First-principles data

1. Cu3Se2 [P-421m]: PET-OMat-S (machine-learned potential) volume 17.7 Å3/atom [measured: volume = 17.54 Å³/atom (diffraction)]
2. hexagonal intermetallic Sr5Bi3 [P63/mcm], [1-100] axis strained uniaxially by +1.5%: PET-OMAD-S (machine-learned potential) volume 37.5 Å3/atom
3. rhombohedral lithium bismuth telluride Li3BiTe3 [R3c]: PBEsol volume 27.3 Å3/atom
4. monoclinic SnGeTe2 [Cm], (001) plane strained biaxially by +2.25%: PBEsol volume 29.1 Å3/atom
5. rhombohedral intermetallic Mn3PdFe3 [R3]: PET-OMat-S (machine-learned potential) volume 12.2 Å3/atom
6. TaNO [C2/m], +0.8% uniaxial strain along [100]: PBEsol volume 13.5 Å3/atom [measured: unstrained TaNO (C2/m): volume = 13.51 Å³/atom (diffraction)]
7. monoclinic TiSiC2 [Cm], external pressure of 3 GPa: r2SCAN volume 11.5 Å3/atom
8. orthorhombic InPO4 [Pnma]: LDA volume 12.1 Å3/atom [measured: InPO4 (Cmcm): volume = 11.75 Å³/atom (diffraction)]
9. rhombohedral BiSbSTe2 [R3m]: r2SCAN+rVV10 volume 30.9 Å3/atom
10. tetragonal intermetallic SnCu [P4/nmm]: LDA volume 17.8 Å3/atom [measured: SnCu (P63/mmc): volume = 19.33 Å³/atom (diffraction)]
11. trigonal Cd2SSe [P3m1]: LDA volume 25.7 Å3/atom
12. CuAu-ordered Ga2AsSb: MACE-MPA-0 (machine-learned potential) volume 26.7 Å3/atom
13. hexagonal barium copper telluride Ba2CuTe3 [P-6]: PET-OMat-S (machine-learned potential) volume 49.7 Å3/atom
14. orthorhombic zirconium molybdenum titanium silicide ZrMoTi2Si4 [Pmm2]: PBE volume 15.9 Å3/atom
15. rhombohedral barium calcium fluoride BaCaF4 [R-3m]: PBE volume 17.2 Å3/atom
16. tetragonal lanthanum nickel tin oxide La2NiSnO6 [P4/mmm], external pressure of 6 GPa: PBEsol volume 12.1 Å3/atom
17. CaMn2Se4 [Fd-3m]: MACE-MPA-0 (machine-learned potential) volume 25.2 Å3/atom
18. zinc blende InN, [110] axis strained uniaxially by +3%: PBEsol volume 15.7 Å3/atom [measured: unstrained InN (P63mc): volume = 15.39 Å³/atom (diffraction)]
19. GeSi3C4 [Cm]: PBE volume 11.4 Å3/atom
20. EuAu2Sn [Fm-3m]: MACE-MPA-0 (machine-learned potential) volume 23.3 Å3/atom
21. orthorhombic CuAlAsBr [I212121], (001) plane strained biaxially by -0.8%: PBE volume 25.6 Å3/atom
22. monoclinic intermetallic BaHgPb [C2/m]: r2SCAN volume 33.4 Å3/atom
23. monoclinic GeSiO4 [C2], (001) plane strained biaxially by +0.75%: PBE volume 16.3 Å3/atom
24. hexagonal intermetallic ThRh2 [P63/mmc], external pressure of 6 GPa: PET-OMat-S (machine-learned potential) volume 18.5 Å3/atom [measured: ThRh2 (P63/mmc) at ambient pressure: volume = 18.09 Å³/atom (diffraction)]
25. tetragonal niobium arsenide NbAs [I41md]: PBEsol volume 17.4 Å3/atom [measured: volume = 17.39 Å³/atom (diffraction)]
26. orthorhombic AlB2N3 [Cmc21]: optB88-vdW volume 7.3 Å3/atom
27. LiPtAgGa [F-43m]: PBEsol volume 14.7 Å3/atom
28. orthorhombic Cd2MnSeTe2 [Imm2], (001) plane strained biaxially by -2%: PBEsol volume 30.4 Å3/atom
29. face-centered cubic Ta: PET-OMat-S (machine-learned potential) volume 18.9 Å3/atom [measured: Ta (P-421m): volume = 18.41 Å³/atom (diffraction)]
30. tetragonal tungsten oxide WO3 [P4/nmm], (100) plane strained biaxially by -1%: PBEsol volume 13.8 Å3/atom [measured: unstrained WO3 (P4/nmm): volume = 13.83 Å³/atom (diffraction)]
31. trigonal Zr2S3Te [P3m1]: vdW-DF-C09 volume 23.9 Å3/atom
32. tetragonal barium palladium arsenide BaPd2As2 [I4/mmm], initialized in the C2/m phase: SevenNet-l3i5 (machine-learned potential) volume 21.7 Å3/atom